First-principles data

compound & symmetry & case & method & remark & result & measured \\
\hline
NaGa$_{4}$ & I4/mmm & - & DFT (r2SCAN) & - & D(E) averaged from about 0.2 eV below to about 0.2 eV above E$_{F}$ 0.194 states/eV per atom & - \\
SnCdSe$_{2}$ & - & free-standing 2D crystal, uniaxial strain ε$_{xx}$ = +3%, x ∥ shortest lattice vector & DFT (r2SCAN) & doubtful & ionization energy 5.68 eV & - \\
orthorhombic perovskite sodium magnesium trifluoride & - & [100] axis strained uniaxially by +4.5% & HSE03 & - & calculated band-gap energy 8.78 eV & - \\
tungstia & Pm$\bar{3}$m & [111] axis strained uniaxially by +1.2% & DFT (PBE) & - & a 3.832 Å; mass per unit volume 6.844 g/cc; average distance from each atom to its closest neighbor 1.916 Å; d$_{min}$(W–first shell) 1.916 Å; distance from tungsten to the furthest atom in its first coordination sphere 1.916 Å; mean lateral strain ε$_{lat}$ -0.434 % & unstrained WO3 (P21/c): density = 7.16 g/cm³; unstrained WO3 (Pm-3m): a = 3.772 Å (powder) \\
Sn$_{3}$PtS$_{8}$ & R$\bar{3}$m & biaxial ε$_{∥}$ = -0.8%, (0001) plane & PET-OMAD-S (machine-learned potential) & without LO-TO splitting & highest-frequency Γ mode without LO–TO splitting 322 cm⁻¹ & - \\
VPtTe$_{4}$ & P2/m & (001)-plane biaxial strain: -3%, cell clamped out of plane & PBE+D3(BJ) & - & magnetization M 0.27 μ_B/atom & - \\
SiGe$_{7}$ & P$\bar{4}$3m & biaxial ε$_{∥}$ = +2%, (110) plane & AM05 & - & volume 23.7 A^3/atom & - \\
Cd$_{2}$Zn$_{6}$S$_{6}$TeSe & Pm & - & DFT (LDA) & - & calculated band-gap energy 0.44 eV & - \\
orthorhombic calcium hafnium oxide & - & biaxial ε$_{∥}$ = +0.5%, (100) plane & PET-OMat-S (machine-learned potential) & - & total energy per atom referenced to zero strain 0.613 meV per atom; average in-plane stress (σ$_{xx}$ + σ$_{yy}$)/2 (tensile > 0) 1.492 GPa & - \\
ilmenite-type LiNbO3 & R-3 & -2.25% biaxial strain in the (0001) plane & HSE06@PBE & - & calculated direct band gap 5.884 eV & unstrained LiNbO3 (R3c): smallest direct gap = 4.0 eV (single crystal, 298 K, direct transition) \\
MoSi & P213 & - & DFT (PBEsol) & - & mass per unit volume 7.273 g/cc; average distance from each atom to its closest neighbor 2.427 Å; a 4.838 Å; average distance from the Mo site to its 13 nearest neighbors 2.768 Å & - \\
TaNbW$_{2}$ & C2/m & C2/m configuration, 44% heteroatomic pairs & DFT (PBEsol) & - & volume 16.5 A^3/atom & - \\